DFT results

We ran Stillinger-Weber (force field) on ordered Hg₀.₇₅Zn₀.₂₅Te (space group P4̄m2, no. 115) (+2.4% (001) biaxial strain, out-of-plane dimension fixed) and found that its lowest Γ-point phonon frequency excluding acoustic modes (imaginary reported as negative) is 37.14 cm⁻¹.
We ran rev-vdW-DF2 on Ga2BiBr (space group P-6m2) and found that its ρ is 5.696 g cm⁻³, its average nearest-neighbor distance ⟨dNN⟩ is 2.716 Å, its lattice parameter a is 3.786 Å, its c-axis length is 20.11 Å and its mean bond length between the Br site and its 3 nearest neighbours is 2.785 Å.
When InGa2AlO6 (space group Cm) (+1% uniaxial strain along [010]) is calculated with r2SCAN meta-GGA, the calculated band-gap energy is 2.89 eV.
When ordered Cd₀.₅Zn₀.₅Se₀.₅Te₀.₅ (space group P3m1, no. 156) ((0001)-plane biaxial strain: -1%) is calculated with DFT (PBEsol), the lowest Γ-point phonon frequency excluding acoustic modes (imaginary reported as negative) is 33.58 cm⁻¹.
We ran optB88-vdW on Al₂Ti (space group Cmmm, no. 65) (uniaxial strain ε = +2.4% along [100]) and found that its electronic DOS in a window of about ±0.2 eV centered on the Fermi energy is 0.466 states/eV per atom, its energy difference ΔE with respect to the unstrained lattice is 4.675 meV atom⁻¹ and its uniaxial stress σ (positive in tension) is 3.933 GPa.
When zircon-type calcium chromate ((001)-plane biaxial strain: -1.5%) is calculated with DFT (PBE), the electron effective mass is 1.37 m0.
When ordered Hf₀.₅Ti₀.₅VSi₂ (space group Pmmm, no. 47) is calculated with optB88-vdW (remark: doubtful: it includes the strain energy of another functional's geometry), the formation energy from the elements is -0.26 eV/atom.
We ran RPBE on In2AlN3 (space group P3m1) and found that its calculated Eg^dir is 0.381 eV.
When SnGeS2 (space group Cm) is calculated with r2SCAN meta-GGA (remark: doubtful: it relaxed to a cell whose proportions differ from the given one's by over 8%), the calculated band-gap energy is 0.37 eV.
We ran DFT (PBE) on naquite (iron monosilicide) ((111)-plane biaxial strain: +2%) (remark: doubtful: the gap is so narrow that the bands may be crossed or inverted) and found that its calculated Eg^dir is 0.150 eV. Experiment gives unstrained FeSi (P213) a smallest direct gap of 0.08 eV (single crystal, 4.2 K, infrared reflectivity and THz spectroscopy).
We ran LAK on a sheet of SrBi2O4 (+1.5% biaxial strain in its plane) and found that its valence band maximum below the vacuum level is 4.91 eV.
We ran WC on Sn₃CuHf₅ (space group P6₃/mcm, no. 193) ((0001)-plane biaxial strain: +2%) (remark: doubtful: it includes the strain energy of another functional's geometry) and found that its energy difference ΔE with respect to the unstrained lattice is 11.74 meV atom⁻¹.
When MnPtSb (space group F-43m) is calculated with r2SCAN meta-GGA (remark: without LO-TO splitting), the highest optical phonon frequency at Γ is 183 cm⁻¹.
We ran DFT (PBE) on ordered RuCl₁.₅I₁.₅ (space group Amm2, no. 38) and found that its electronic DOS in a window of about ±0.2 eV centered on the Fermi energy is 0.695 states/eV per atom.
When TiPbO₂Se (space group Pmm2, no. 25) is calculated with SevenNet-l3i5 (machine-learned potential), the formation energy from the elements is -1.69 eV/atom.
We ran WC on NaNbO₃ (sodium niobate) (space group R3c, no. 161) ((0001)-plane biaxial strain: +1.6%) and found that its V/N is 12.3 Å3/atom. As measured, unstrained NaNbO3 (R3c) has a volume of 11.93 Å³/atom (84 K, diffraction).
When WTaTe₄ (space group P6̄m2, no. 187) is calculated with rev-vdW-DF2, the V/N is 26.2 Å3/atom.
When GeSi₂ (space group I4̄m2, no. 119) (+1% (001) biaxial strain, out-of-plane dimension fixed) is calculated with GFN1-xTB (tight binding) (remark: without LO-TO splitting), the highest optical phonon frequency at Γ is 416 cm⁻¹.
When NiCoIrSi₆ (space group I4mm, no. 107) ((001)-plane biaxial strain: +3%) is calculated with PET-MAD-S 1.6 (machine-learned potential), the V/N is 13.9 Å3/atom.
We ran MACE-MPA-0 (machine-learned potential) on Al₃Ga₂InSb₆ (space group Pm, no. 6) and found that its elastic-constant Debye temperature TD is 235.8 K.
We ran PET-OMAD-S (machine-learned potential) on ordered In₀.₅Ga₀.₅N (space group P3m1, no. 156) (+3% (112̄0) biaxial strain, out-of-plane dimension fixed) and found that its energy difference ΔE with respect to the unstrained lattice is 25.31 meV atom⁻¹ and its direction-averaged in-plane stress σip (positive for tension) is 9.450 GPa.
When In₂NSb (space group P3m1, no. 156) is calculated with WC, the formation energy from the elements is 0.18 eV/atom.
When YSeH (space group P6̄m2, no. 187) (uniaxial strain ε = -2.4% along [112̄0]) is calculated with GW (G₀W₀@PBE), the calculated band-gap energy is 2.51 eV.
We ran PET-OMat-S (machine-learned potential) on Al₄RhNi₃ (space group Im3̄m, no. 229) and found that its modulus of rigidity (Hill average) is 55.44 GPa, its Young's modulus (Voigt–Reuss–Hill average) is 149.4 GPa, its stiffness matrix element C11 is 186.6 GPa, its stiffness matrix element C12 is 152.0 GPa, its stiffness matrix element C44 is 114.4 GPa and its VRH Poisson's ratio is 0.348.
We ran PBE+D3(BJ) on W2MoNbS8 (space group P3m1) and found that its V/N is 17.6 Å3/atom.
When RuTi (space group Pm3̄m, no. 221) (in the ZrRu lattice) is calculated with DFT (PBEsol), the electronic DOS in a window of about ±0.2 eV centered on the Fermi energy is 0.287 states/eV per atom.
We ran MACE-MPA-0 (machine-learned potential) on HfTi3Ge2Si6 (space group P2) (-0.75% biaxial strain in the (001) plane) and found that its energy difference ΔE with respect to the unstrained lattice is 1.611 meV atom⁻¹ and its direction-averaged in-plane stress σip (positive for tension) is -2.302 GPa.
We ran MACE-MPA-0 (machine-learned potential) on ordered Ga₀.₈₇₅Al₀.₁₂₅N (space group P3m1, no. 156) ((0001)-plane biaxial strain: +2%) and found that its V/N is 11.9 Å3/atom.
When Ga3PAsSb (space group Cm) is calculated with SevenNet-0 (machine-learned potential), the V/N is 24.3 Å3/atom.
When Al₉Ta₂Ti (space group Fmmm, no. 69) ((001)-plane biaxial strain: +1.5%) is calculated with PET-OMat-S (machine-learned potential), the V/N is 16.3 Å3/atom.
When ordered Ba₀.₅Sr₀.₅Hf₀.₅Zr₀.₅O₃ (space group Pmmm, no. 47) (uniaxial strain ε = -0.5% along [001]) is calculated with DFT (PBEsol), the electron effective mass is 0.48 m0.
When ZnSn₂O₃ (space group Cmm2, no. 35) is calculated with PBE0@PBE, the calculated band-gap energy is 1.74 eV.